DFT results

As measured, Fe (Im-3m) has a shear modulus of 82 GPa (polycrystal, electrolytic). As measured, Fe (bcc, Im-3m) has a Young's modulus of 200 GPa (298 K). As measured, Fe (α, Im-3m) has a Poisson's ratio of 0.29 (298 K). PET-OMat-S (machine-learned potential) predicts that elemental iron (Fm-3m) has a polycrystalline shear modulus in the Voigt-Reuss-Hill approximation of 99.55 GPa, a VRH-averaged elastic modulus E of 227.8 GPa, a second-order elastic constant C11 of 166.4 GPa, a second-order elastic constant C12 of 76.93 GPa, a second-order elastic constant C44 of 168.6 GPa and a Poisson's ratio (Voigt–Reuss–Hill average) of 0.144.

DFT-LDA gives SnSi3 (P-4m2) (with the lattice vectors of GeSi3) a polycrystalline shear modulus in the Voigt-Reuss-Hill approximation of 38.47 GPa, a VRH-averaged elastic modulus E of 104.8 GPa, a second-order elastic constant C11 of 193.5 GPa, a second-order elastic constant C12 of 83.23 GPa, a second-order elastic constant C13 of 106.5 GPa and a second-order elastic constant C33 of 164.6 GPa.

PET-OMat-S (machine-learned potential) predicts that La6AlPb (P4/mmm) has a polycrystalline shear modulus in the Voigt-Reuss-Hill approximation of 17.68 GPa, a VRH-averaged elastic modulus E of 45.93 GPa, a second-order elastic constant C11 of 51.20 GPa, a second-order elastic constant C12 of 30.92 GPa, a second-order elastic constant C13 of 31.21 GPa and a second-order elastic constant C33 of 54.35 GPa.

MACE-MPA-0 (machine-learned potential) gives Ru4NiSi10 (I4/m) a polycrystalline shear modulus in the Voigt-Reuss-Hill approximation of 56.72 GPa, a VRH-averaged elastic modulus E of 153.4 GPa, a second-order elastic constant C11 of 229.8 GPa, a second-order elastic constant C12 of 129.2 GPa, a second-order elastic constant C13 of 146.9 GPa and a second-order elastic constant C33 of 258.4 GPa.

PET-OMat-S (machine-learned potential) predicts that CeFeRuP2 (I-4m2) has a polycrystalline shear modulus in the Voigt-Reuss-Hill approximation of 83.81 GPa, a VRH-averaged elastic modulus E of 205.1 GPa, a second-order elastic constant C11 of 287.3 GPa, a second-order elastic constant C12 of 111.3 GPa, a second-order elastic constant C13 of 82.86 GPa and a second-order elastic constant C33 of 116.2 GPa.

MACE-MPA-0 (machine-learned potential) predicts that Rh2CoPtAl4 (Cmmm) has a polycrystalline shear modulus in the Voigt-Reuss-Hill approximation of 76.02 GPa, a VRH-averaged elastic modulus E of 201.9 GPa, a Poisson's ratio (Voigt–Reuss–Hill average) of 0.328, an isotropic aggregate VP of 5.794 km/s, a vt (polycrystal) of 2.932 km/s and a Debye temperature from elastic constants of 412.7 K.

MACE-MPA-0 (machine-learned potential) gives ScAlN2 (R-3m) a polycrystalline shear modulus in the Voigt-Reuss-Hill approximation of 135.7 GPa, a VRH-averaged elastic modulus E of 336.2 GPa, a second-order elastic constant C11 of 427.6 GPa, a second-order elastic constant C12 of 137.7 GPa, a second-order elastic constant C13 of 82.76 GPa and a second-order elastic constant C33 of 469.8 GPa.

r2SCAN+D3(BJ) predicts that CdZn2Se3 (P3m1) has a polycrystalline shear modulus in the Voigt-Reuss-Hill approximation of 23.36 GPa, a VRH-averaged elastic modulus E of 62.26 GPa, a second-order elastic constant C11 of 96.98 GPa, a second-order elastic constant C12 of 43.88 GPa and a second-order elastic constant C13 of 40.64 GPa.

DFT (PBEsol) gives BaSrHf2O6 (Fm-3m) a polycrystalline shear modulus in the Voigt-Reuss-Hill approximation of 107.6 GPa, a VRH-averaged elastic modulus E of 268.3 GPa, a second-order elastic constant C11 of 364.9 GPa, a second-order elastic constant C12 of 81.88 GPa and a second-order elastic constant C44 of 89.51 GPa.

DFT (PBEsol) gives pyrite-type platinum diphosphide (Pa-3) a polycrystalline shear modulus in the Voigt-Reuss-Hill approximation of 125.0 GPa, a VRH-averaged elastic modulus E of 309.5 GPa, a second-order elastic constant C11 of 430.5 GPa, a second-order elastic constant C12 of 79.75 GPa and a second-order elastic constant C44 of 99.43 GPa.

SevenNet-0 (machine-learned potential) gives HfZrRe2Si2 (P-62m) a polycrystalline shear modulus in the Voigt-Reuss-Hill approximation of 51.16 GPa, a VRH-averaged elastic modulus E of 141.3 GPa and an energy difference ΔE with respect to the Amm2 ordered configuration of 0.145 meV/atom.

PET-OMAD-S (machine-learned potential) predicts that CaTiNP (R3m) has a polycrystalline shear modulus in the Voigt-Reuss-Hill approximation of 60.66 GPa, a VRH-averaged elastic modulus E of 156.7 GPa, a second-order elastic constant C11 of 176.0 GPa, a second-order elastic constant C12 of 84.87 GPa, a second-order elastic constant C13 of 96.94 GPa and a second-order elastic constant C33 of 229.9 GPa.

PET-OMat-S (machine-learned potential) gives Co2Ni2AlSi7 (Fmm2) a polycrystalline shear modulus in the Voigt-Reuss-Hill approximation of 53.16 GPa and a VRH-averaged elastic modulus E of 141.8 GPa.

PET-OMat-S (machine-learned potential) predicts that Hf3Nb3C2N4 (C2/m) has a polycrystalline shear modulus in the Voigt-Reuss-Hill approximation of 139.5 GPa, a VRH-averaged elastic modulus E of 355.1 GPa, a Poisson's ratio (Voigt–Reuss–Hill average) of 0.273, an isotropic aggregate VP of 6.455 km/s, a vt (polycrystal) of 3.609 km/s and a Debye temperature from elastic constants of 529.1 K.

PET-OMAD-S (machine-learned potential) gives Mg2Cd4ZnSe7 (R3m) a polycrystalline shear modulus in the Voigt-Reuss-Hill approximation of 14.67 GPa, a VRH-averaged elastic modulus E of 40.16 GPa, a second-order elastic constant C11 of 74.10 GPa, a second-order elastic constant C12 of 40.60 GPa, a second-order elastic constant C13 of 36.42 GPa and a second-order elastic constant C33 of 82.55 GPa.

Stillinger-Weber (force field) gives Hg4SSeTe2 (Pm) a polycrystalline shear modulus in the Voigt-Reuss-Hill approximation of 16.12 GPa, a VRH-averaged elastic modulus E of 43.55 GPa, a Poisson's ratio (Voigt–Reuss–Hill average) of 0.350, an isotropic aggregate VP of 2.938 km/s, a vt (polycrystal) of 1.410 km/s and a Debye temperature from elastic constants of 152.1 K.

Experimentally, InP (F-43m) has a shear modulus of 33 GPa, a Young's modulus of 89 GPa, a Poisson's ratio of 0.292 (isotropic average of measured elastic constants) and a transverse speed of sound of 3.08 km/s. Experimentally, InP (zincblende, F-43m) has a longitudinal speed of sound of 5.13 km/s (300 K). PET-OMAD-S (machine-learned potential) predicts that rock-salt indium monophosphide (Fm-3m) has a polycrystalline shear modulus in the Voigt-Reuss-Hill approximation of 37.85 GPa, a VRH-averaged elastic modulus E of 98.11 GPa, a ΔE relative to the ZB phase of 182.9 meV/atom, a Poisson's ratio (Voigt–Reuss–Hill average) of 0.296, an isotropic aggregate VP of 4.689 km/s and a vt (polycrystal) of 2.523 km/s.

PET-OMAD-S (machine-learned potential) predicts that InAlN2 (Cm) has a polycrystalline shear modulus in the Voigt-Reuss-Hill approximation of 74.68 GPa and a VRH-averaged elastic modulus E of 193.9 GPa.

DFT (PBE) gives antiperovskite Sr3PbO (remark: doubtful) a polycrystalline shear modulus in the Voigt-Reuss-Hill approximation of 32.27 GPa, a VRH-averaged elastic modulus E of 76.01 GPa, a second-order elastic constant C11 of 74.40 GPa, a second-order elastic constant C12 of 21.77 GPa, a second-order elastic constant C44 of 36.98 GPa and a Poisson's ratio (Voigt–Reuss–Hill average) of 0.178.

PET-OMat-S (machine-learned potential) predicts that LaVMo2 (P2/m) has a polycrystalline shear modulus in the Voigt-Reuss-Hill approximation of 29.71 GPa, a VRH-averaged elastic modulus E of 80.00 GPa, a Poisson's ratio (Voigt–Reuss–Hill average) of 0.347, an isotropic aggregate VP of 4.006 km/s, a vt (polycrystal) of 1.941 km/s and a Debye temperature from elastic constants of 238.9 K.

EAM (force field) gives Cu3Au-type PdAu3 a polycrystalline shear modulus in the Voigt-Reuss-Hill approximation of 33.56 GPa, a VRH-averaged elastic modulus E of 94.59 GPa, a second-order elastic constant C11 of 198.1 GPa, a second-order elastic constant C12 of 161.4 GPa, a second-order elastic constant C44 of 50.34 GPa and a Poisson's ratio (Voigt–Reuss–Hill average) of 0.409.

SevenNet-l3i5+D3(BJ) (machine-learned potential) predicts that La2ScAlO6 (R-3) has a polycrystalline shear modulus in the Voigt-Reuss-Hill approximation of 74.84 GPa, a VRH-averaged elastic modulus E of 196.1 GPa, a second-order elastic constant C11 of 291.3 GPa, a second-order elastic constant C12 of 142.2 GPa, a second-order elastic constant C13 of 100.0 GPa and a second-order elastic constant C33 of 286.4 GPa.

DFT (PBE) predicts that Mg2AsBr (R3m) has a polycrystalline shear modulus in the Voigt-Reuss-Hill approximation of 9.33 GPa, a VRH-averaged elastic modulus E of 24.38 GPa, a second-order elastic constant C11 of 57.78 GPa, a second-order elastic constant C12 of 32.31 GPa and a second-order elastic constant C13 of 8.85 GPa.

In experiments on BN (cubic, F-43m), the shear modulus is 409 GPa. In experiments on BN (phase not stated), the Young's modulus is 85.5 GPa (ceramic, 298 K, parallel to grain). PBE+D3(BJ) predicts that w-boron nitride has a polycrystalline shear modulus in the Voigt-Reuss-Hill approximation of 393.3 GPa, a VRH-averaged elastic modulus E of 879.2 GPa, a second-order elastic constant C11 of 952.5 GPa, a second-order elastic constant C12 of 134.6 GPa and a second-order elastic constant C13 of 56.51 GPa.